Calculated properties

K6TaNbSe8 (space group R3) by r2SCAN => volume per atom 32.6 Å³/atom
cubic Si3N4 by PBEsol => volume per atom 8.3 Å³/atom [observed: Si3N4 (P63/m): volume 10.40 Å³/atom (295 K, diffraction)]
NbMoN2 (space group P-3m1) by PET-MAD-S 1.6 (machine-learned potential) => volume per atom 10.4 Å³/atom
Ti5Mo2C3N4 (space group Imm2), +3% biaxial strain in the (100) plane by PBEsol => volume per atom 10.1 Å³/atom
Sn2GeSi4 (space group R3m), +1% biaxial strain in the (0001) plane by PBE => volume per atom 25.3 Å³/atom
EuV6Ge6 (space group P6/mmm) by PBE+U => volume per atom 15.9 Å³/atom
ordered Zn0.5Hg0.5Te (space group P3m1) by PET-MAD-S 1.6 (machine-learned potential) => volume per atom 31.9 Å³/atom
Ti4NbN5 (space group I4/m), -3% biaxial strain in the (001) plane by PET-OMat-S (machine-learned potential) => volume per atom 9.5 Å³/atom
SiGeN2O (space group P2_1) by r2SCAN => volume per atom 12.8 Å³/atom
LaScFe4 (space group F-43m) by SevenNet-0 (machine-learned potential) => volume per atom 16.1 Å³/atom
Rh5B4 (space group P6_3/mmc), -1% uniaxial strain along [11-20] by PBEsol => volume per atom 10.7 Å³/atom [observed: unstrained Rh5B4 (P63/mmc): volume 10.72 Å³/atom (diffraction)]
Zr4Co7Ge6 (space group Im-3m) by PET-OMAD-S (machine-learned potential) => volume per atom 13.9 Å³/atom
ordered Si0.5Ge0.5 (space group Ama2) by MACE-MPA-0 (machine-learned potential) => volume per atom 21.7 Å³/atom
KLaRu2O6 (space group I-42m), +1.5% biaxial strain in the (001) plane by r2SCAN => volume per atom 12.4 Å³/atom
zinc blende GaN by LDA => volume per atom 11.5 Å³/atom [observed: GaN (P63mc): volume 11.52 Å³/atom (diffraction)]
HfZr2GeO8 (space group Cm) by WC => volume per atom 13.4 Å³/atom